fcc silver by PBEsol => atomic volume 16.7 Å3/atom [observed: volume = 16.87 Å³/atom (diffraction)]